First-principles data

RuSi$_{3}$P$_{3}$ (space group Cm, no. 8) was studied in r²SCAN, where its formation energy equals -0.3 eV atom⁻¹.
LuRuO4 (space group P21212) was studied in r²SCAN, where its formation energy equals -2.2 eV atom⁻¹.
Within r2SCAN+rVV10, CaPb$_{2}$UO$_{6}$ (space group P2$_{1}$/c, no. 14) is found to have a formation energy of -2.6 eV atom⁻¹.
CaMg2TeO6 (space group R3) was studied in r2SCAN+rVV10, where its formation energy equals -2.5 eV atom⁻¹.
Cs$_{2}$SrCaH$_{6}$ (space group Fm$\bar{3}$m, no. 225) was studied in r²SCAN, where its formation energy equals -0.5 eV atom⁻¹.
Within r²SCAN, CsCuF$_{6}$ (space group R$\bar{3}$m, no. 166) is found to have a formation energy of -1.7 eV atom⁻¹.
SrCaPt2 (space group Cmcm) was studied in GGA-PBE, where its formation energy equals -0.8 eV atom⁻¹.
NaFeSe$_{2}$ (space group I$\bar{4}$2d, no. 122) was studied in r²SCAN, where its formation energy equals -0.8 eV atom⁻¹.
Rb$_{2}$Cr$_{3}$S$_{4}$ (space group Cm, no. 8) was studied in r2SCAN+rVV10, where its formation energy equals -1.1 eV atom⁻¹.
Within GGA-PBE, KCu4S3 (space group P4/mmm) is found to have a formation energy of -0.4 eV atom⁻¹.
HfIrPt$_{2}$ (space group R$\bar{3}$m, no. 166) was studied in r²SCAN, where its formation energy equals -1.0 eV atom⁻¹.
Within r2SCAN+rVV10, CsTl$_{2}$VO$_{4}$ (space group Imm2, no. 44) is found to have a formation energy of -1.9 eV atom⁻¹.
As measured, HoOF (R-3m) has a formation enthalpy of -1220 kJ/mol (powder, 298 K, oxide melt drop solution calorimetry). Within r²SCAN, rhombohedral holmium oxyfluoride is found to have a formation energy of -4.3 eV atom⁻¹.
Within r²SCAN, LiPdAu2Sn4 (space group P63mc) is found to have a formation energy of -0.3 eV atom⁻¹.
KAgF$_{5}$ (space group P2$_{1}$, no. 4) was studied in r²SCAN, where its formation energy equals -1.7 eV atom⁻¹.
Within r²SCAN, RbAgO (space group I4/mmm) is found to have a formation energy of -0.9 eV atom⁻¹.
Within HSE, AuGaO2 (space group R-3m) is found to have a formation energy of -1.2 eV atom⁻¹.
CoZnGe (space group F-43m) was studied in r²SCAN, where its formation energy equals 0.1 eV atom⁻¹.
Cs2Zn2W3O12 (space group R3) was studied in r²SCAN, where its formation energy equals -2.2 eV atom⁻¹.
ZnBe$_{2}$N$_{2}$ (space group P4$_{2}$/nmc, no. 137) was studied in r²SCAN, where its formation energy equals -0.8 eV atom⁻¹.
Cs$_{4}$Ag$_{2}$F$_{13}$ (space group P4/mmm, no. 123) was studied in r2SCAN+rVV10, where its formation energy equals -1.9 eV atom⁻¹.
Within r²SCAN, NaRuF₆ (space group F4̄3m, No. 216) is found to have a formation energy of -2.2 eV atom⁻¹.
RbCaAlF$_{6}$ (space group F$\bar{4}$3m, no. 216) was studied in r2SCAN+rVV10, where its formation energy equals -3.9 eV atom⁻¹.
Within r2SCAN+rVV10, ErHTe (space group P$\bar{6}$m2, no. 187) is found to have a formation energy of -1.3 eV atom⁻¹.